Compound; Symmetry; System; Method; Remark; Result; experiment
Sc2O3; C2/m; +2.4% shear strain between [001] and [010]; SOGGA11; -; harmonic mean of the directional hole effective masses 2.718 m_0; -
scheelite calcium tungsten oxide; -; +4.5% shear strain between [110] and [001]; BLYP; -; calculated energy band gap 4.0 eV; -
SrPdS2O; Cmcm, #63; -; r2SCAN+D3(BJ)-ATM; -; density of states within about 0.2 eV of the Fermi energy 0.411 states/eV per atom; -
Pb3HgSSe3; Pm, #6; on the lattice of Cd3HgSSe3; HSE06; -; "energy at which optical absorption first reaches 10 per micrometre 1.983 eV; reflectivity R(λ = 589 nm) 36.77 %; 589 nm refractive index 3.967; extinction coefficient κ (λ = 589 nm) 0.650; 193 nm refractive index 1.449; extinction coefficient κ (λ = 193 nm) 2.236"; -
Fe7InCN; P4_2/mmc, #131; -; HISS; doubtful: the cells may be in different spin or electronic states, so their differences needn't come from the stated change; net spin moment 1.9 μB per atom; -
Ruddlesden-Popper dibarium stannate; -; -; SCAN; -; median energy of optical transitions 8.988 eV; -
Au-Ag-Sn compound Au2AgSn4; R-3m, #166; at 3 GPa; rMS-RPBEl; -; density of states within about 0.2 eV of the Fermi energy 0.382 states/eV per atom; -
C14H12Cl6Si2; P-1, #2; +1% biaxial strain in the (001) plane; r2SCAN+D3(BJ); -; atomic volume 13 A^3/atom; unstrained C14H12Cl6Si2 (P-1): volume 13.78 Å³/atom (293 K, diffraction)